Task: estimate the r2SCAN result for In1 Os2 Ta1 in Fm-3m, #225.
Answer: atomic volume 16.2 Å³/atom

Task: estimate the r2SCAN result for RhPd2Au3Be4 in Amm2.
Answer: atomic volume 12.6 Å³/atom

Q: What does r²SCAN+rVV10 give for Be3 Hg4 Sn1 Te8 in P-4, #81?
A: The atomic volume is 30.6 Å³/atom.

Q: What does r2SCAN give for As1 Ga1 S1 Te1 Zr2 in P-4m2, #115?
A: The atomic volume is 21.0 Å³/atom.

Task: estimate the r2SCAN result for As10 Cs2 Na2 P2 Si11 Sn1 in Pm, #6.
Answer: atomic volume 27.9 Å³/atom

Measurements on SrTiO3 (I4/mcm) find a volume of 11.84 Å³/atom (diffraction).
Q: What does r²SCAN+U give for tetragonal SrTiO3?
A: The atomic volume is 11.9 Å³/atom.

Task: estimate the r²SCAN+rVV10 result for C8 Ge1 Si7 in P3m1, #156.
Answer: atomic volume 10.5 Å³/atom

Q: What does HSEsol give for In1 Mg13 Se7 Te7 in R3, #146?
A: The atomic volume is 29.6 Å³/atom.

Q: What does r2SCAN give for Li2 N5 Ti4 in P-3m1, #164?
A: The atomic volume is 10.7 Å³/atom.

Task: estimate the r²SCAN+rVV10 result for La5 Si1 Te4 in I4/m, #87.
Answer: atomic volume 33.2 Å³/atom

Task: estimate the r²SCAN+rVV10 result for La2YMgO5Cl in P21/c.
Answer: atomic volume 15.1 Å³/atom

Task: estimate the r²SCAN+rVV10 result for Cs1 Ge1 Li10 Mg1 S16 Sb3 in P-1, #2.
Answer: atomic volume 23.2 Å³/atom

Q: What does r2SCAN give for Fe1 Pd2 in P63/mmc, #194?
A: The atomic volume is 14.2 Å³/atom.

Task: estimate the r²SCAN+rVV10 result for Al1 Bi1 Ge1 O6 in P312, #149.
Answer: atomic volume 10.3 Å³/atom

Task: estimate the HSE06 result for Ag1 Al1 As2 Se1 Sr2 in P2/m, #10.
Answer: atomic volume 25.5 Å³/atom

Q: What does r2SCAN give for Ti3Ir2O10 in Cmmm?
A: The atomic volume is 10.5 Å³/atom.

Q: What does r2SCAN give for KBa2Pt8 in Cm (no spin)?
A: The atomic volume is 20.2 Å³/atom.

Q: What does PBEsol give for Cs1 Hf6 N12 Rb1 Sc4 in P2/m, #10?
A: The atomic volume is 12.8 Å³/atom.

As measured, Li1 Pt2 (Fd-3m) has a volume of 18.29 Å³/atom (diffraction).
Q: What does r²SCAN+D4 give for Li1 Pt2 in P-3m1, #164?
A: The atomic volume is 14.2 Å³/atom.

In experiments on LiCoO2 (R-3m), the volume is 8.04 Å³/atom (298 K, diffraction).
Task: estimate the r2SCAN result for layered LiCoO2.
Answer: atomic volume 7.9 Å³/atom

Task: estimate the r²SCANh result for Cu2 Mo1 Te4 in I-42m, #121.
Answer: atomic volume 29.1 Å³/atom

In experiments on Cu1 In1 O8 W2 (C2/c), the volume is 11.68 Å³/atom (diffraction).
Q: What does HSE06 give for Cu1 In1 O8 W2 in C2/c, #15?
A: The atomic volume is 11.8 Å³/atom.

Task: estimate the r2SCAN result for C11 Ge2 Ta12 in P-3m1, #164.
Answer: atomic volume 12.0 Å³/atom

Task: estimate the r²SCAN+rVV10 result for F7 Sb1 Te1 in P1, #1.
Answer: atomic volume 14.8 Å³/atom

Task: estimate the r2SCAN result for Ag2 Al5 Ti1 in Pmma, #51.
Answer: atomic volume 16.0 Å³/atom

Q: What does HSE06+D3 give for chalcopyrite GaAlAs2?
A: The atomic volume is 22.1 Å³/atom.

Q: What does r²SCAN+D4 give for Ga9 Sb7 Se9 in R3, #146?
A: The atomic volume is 29.7 Å³/atom.

Q: What does r2SCAN give for Ba8 O15 in C2/m, #12?
A: The atomic volume is 17.1 Å³/atom.

Q: What does r2SCAN give for NaGe in I41/a?
A: The atomic volume is 21.8 Å³/atom.

Task: estimate the r²SCAN+rVV10 result for GaHfSe3 in C2/m.
Answer: atomic volume 25.8 Å³/atom

Task: estimate the r2SCAN result for Au1 Pt1 Ru3 Ti3 in P2/m, #10.
Answer: atomic volume 15.0 Å³/atom

Q: What does r2SCAN give for Cu2 Ni1 Si1 in P-3m1, #164?
A: The atomic volume is 12.1 Å³/atom.